Simulation summary

DFT (r2SCAN) predicts that Ho3Pt3In3H [P-6] (remark: 4f levels left out) has a theoretical band gap of 0.00 eV. DFT (r2SCAN) predicts that SrSc4Si4 [#59] has a density of 3.25 g/cm³, a cohesive energy of 4.78 eV/atom and a states at Fermi level of 0.613 per eV per atom. DFT (r2SCAN) predicts that LaPtGe3 [#107] has a theoretical band gap of 0.00 eV. DFT (PBE) gives the HS–Si(μ-NH)Si–Br surface dimer (strain ε = +0.5%) a strain and crowding energy of 0.75 eV per dimer and an ionisation energy of 5.03 eV. VASP (PBE, half hole) gives the Si–O–Si(O)(O) dimer capped with H2N (left) and NH2 (right) at +0.5% applied strain a O 1s shift of -0.28 eV and a Si 2p shift of the right atom of 3.71 eV. In experiments on CaS (Fm-3m), the smallest direct gap is 5.34 eV (NaCl type, single crystal, 2 K, direct gap at X point) and the density is 2.602 g/cm³ (oldhamite, at STP). hybrid DFT (HSE06) predicts that rock-salt CaS [#225] has a theoretical least direct gap of 4.32 eV and a density of 2.59 g/cm³. r2SCAN+rVV10 predicts that the (001) surface of Bi2NF3 [C2] has an ionization energy of 5.51 eV. r2SCAN+rVV10 gives NaTaTe2 [P21/m] a volume of 24.9 Å³ per atom. Our DFT code (r2SCAN) gives diamond (C), doped with 10^20.15 cm⁻³ B, grown at 1700 °C (remark: an upper limit) a log10 of the compensating charge per cm³ of 12. VASP (LAK) predicts that the CdS-on-Ga3InAs3Sb stack (Ga3InAs3Sb strain −1.5%, cation-first sequence) (remark: positive if it keeps its carrier in the second material) has a valence band offset of 1.95 eV and a conduction band offset of -0.485 eV. DFT (r2SCAN) gives the (111) surface of YNiBC [#129] (spin-unpolarized) a work function of 3.84 eV. DFT (r2SCAN) predicts that Rb2Li3InS4 [#93] has a volume of 23.5 Å³ per atom. As measured, La (Fm-3m) has a band gap of 0 eV (a metal, no gap). DFT (r2SCAN) gives fcc La [#225] (spin-unpolarized) a theoretical band gap of 0.00 eV. VASP (PBE) predicts that 0.8 µm of Ga3InP4, doped to 1e16 cm⁻³ has a breakdown voltage of 36.9 V, a log10 of the tunnelling current at breakdown of -11.4 A/cm² and a field at which holes ionise 10⁴ times per cm of 0.428 MV/cm. r2SCAN+rVV10 predicts that the (001) surface of CaLa2Pt2 [#59] has a surface energy of 0.54 J/m². Quantum ESPRESSO (PBE, equivalent core) predicts that the Si–NH–Si(O)(O) dimer functionalized with H3C– (left) and –CH3 (right) at +2% applied strain has a O 1s shift of -0.26 eV and a Si 2p shift of the right atom of 3.13 eV.